| compound | symmetry | case | observed | functional | remark | result |
|---|---|---|---|---|---|---|
| Ru | P63/mmc | interstitial H atom at a prismatic edge dislocation with b = 1/3⟨11-20⟩, Burgers vector b = 1/3⟨11-20⟩, dislocation line ∥ [0001], glide plane (1-100), defect spacing along the line 8.5 Å | - | RPBE on PBEsol geometries | the same calculation in r2SCAN missed its lab check in other metals | binding energy to the dislocation (positive = attractive) 0.36 eV |
| F_O defect in a-In-Ga-Zn-O with a cation ratio of In:Ga:Zn = 5:1:3 | - | oxygen position formerly bound to one zinc (2.06 Å) and three indium atoms (2.09, 2.12, 2.46 Å) | - | HSE | a learned potential made the glass; not checked against measurements; one site in one model | O vacancy filling energy relative to ½F2 (q = 0 empty, q = +1 filled, E_F at the CBM, negative if exothermic) -4.52 eV |
| Sb-substituted SiGe (F-43m, Si-site dopant fraction 6.25%, dopant concentration 1.5×10²¹ cm⁻³) | - | non-SOC calculation, ordered alloy host at its undoped r2SCAN lattice constants, periodic neutral impurity array | - | r²SCAN | not checked against measurements | energy separation of the L valley from the lowest conduction band minimum in the undoped crystal 0.421 eV; doping-induced change in the conduction valley offset E_L − E_c 0.003 eV |
| clean (0001) surface of ruthenium in comparison with amorphous Al2O3 bearing 7.2 OH per square nanometer | - | initial uptake of (benzene)(1,3-cyclohexadiene)ruthenium with no inhibitor, at 10 Pa precursor | - | transition-state theory on rev-vdW-DF2//r2SCAN+rVV10 (no better than guessing on published processes) | this method missed its lab check on sticking probabilities; first steps on ideal surfaces, not a film's selectivity; one patch of a glass that a learned potential made; the limits are for a further step that takes 1 s or no time; the slab has a lower form; this approach missed its lab check on selectivity; uptake on Al2O3 may be too low; uptake on Ru(0001) may be too high | lower limit of log_10[R_uptake(Ru(0001))/R_uptake(Al2O3)] at 150 °C 8.8; lower limit of log_10[R_uptake(Ru(0001))/R_uptake(Al2O3)] at 250 °C 8.3; lower limit of log_10[R_uptake(Ru(0001))/R_uptake(Al2O3)] at 350 °C 8.0; log10(uptake rate on Ru(0001) / uptake rate on Al2O3) at 150 °C, upper limit 13.1; log10(uptake rate on Ru(0001) / uptake rate on Al2O3) at 250 °C, upper limit 14.3; log10(uptake rate on Ru(0001) / uptake rate on Al2O3) at 350 °C, upper limit 15.1 |
| a free-standing (101) film of 4 cation layers cut from anatase (I41/amd) TiO2 | - | 2×1 cell, with 2 HCl taken up on each face per 39 Å² cell | - | r2SCAN on r2SCAN+rVV10 geometries | not checked against measurements | surface energy γ (mean of both faces, relative to the crystal and free HCl at 0 K) -0.28 J/m^2; adsorption energy per HCl relative to the bare film (negative if favorable) -1.140 eV |
| Ca5Au3 | I4/mcm | - | a = 7.867, c = 14.39 Å (diffraction) | r²SCAN | - | unit-cell parameter a 7.806 angstrom; unit-cell parameter c 14.567 angstrom |
| Sb-doped polar orthorhombic Hf0.5Zr0.5O2 (Pca2₁) with Sb on 12.5% of cation sites and charge-compensating vacancies on 3.12% of O sites | - | fully relaxed (zero stress), one Hf14Zr14Sb4O62 SQS realization, single ferroelectric domain, Voigt axes 1 ∥ long lattice vector and 3 ∥ P counted from fluorite | - | r2SCAN+rVV10 | not checked against measurements | 31 component of the piezoelectric stress tensor e -2.06 C m⁻²; 32 component of the piezoelectric stress tensor e -1.77 C m⁻²; 15 component of the piezoelectric stress tensor e -0.74 C m⁻²; 24 component of the piezoelectric stress tensor e 0.73 C m⁻² |
| gaseous SnH(NH2) | - | name: amidohydridotin | - | B2GP-PLYP-D3(BJ)//ωB97X-D3(BJ) | not checked against measurements | first vertical ionization energy 8.76 eV; IP_ad 8.49 eV; EA_vert 0.23 eV; adiabatic electron affinity EA_ad 0.45 eV; vertical electron detachment energy of the anion 0.63 eV |
| alpha-GeTe | - | Cr substituting for Ge (CrGe) | - | r2SCAN+rVV10 with HSE06 band edges | spin-orbit coupling matters here, and is left out; less sure for a partly filled d or f shell; a charge may not be stable; this method missed its lab check | transition level ε(0/+) measured from the VBM 0.11 eV; transition level ε(0/+) measured down from the CBM 0.61 eV |
| bare copper(111) | - | reaction [C5H4N]* + HfCl4 → Cl* + [C5H4N]HfCl3* at a full inhibitor layer of pyridine (bound by pyridine → C5H4N* + ½ H2; 4.7 per nm²), less one molecule per cell,, surface cell area 1.48 nm² | - | r2SCAN+rVV10 | not checked against measurements | adsorbed-product state energy with respect to the isolated reactants -0.17 eV |
| c-Ge (Fd-3m) at a substitutional P doping level of 6.8×10²⁰ cm⁻³ (atomic fraction 1.56%) | - | periodic neutral impurities, r2SCAN lattice of the undoped host, spin-orbit coupling neglected, conduction band minimum taken at the L point | - | r²SCAN | the same calculation in HSE06 missed its lab check; the sampled k-points may miss some valleys | Fermi level position with respect to the valence band edge (E_F − E_v) 0.803 eV; blue shift of the absorption edge 0.449 eV; electron Drude effective mass 0.175 m₀; unscreened plasma energy ħω_p 2.32 eV |
| amorphous 3:1:1 indium-gallium-zinc oxide | - | Zn atom (bonded to 3 O at 1.90 to 1.95 Å), defect-free quenched configuration #1 | - | HSE06 on r2SCAN geometries | such values missed their lab check; a learned potential made the glass | C_Q(⁶⁷Zn) 45.7 MHz |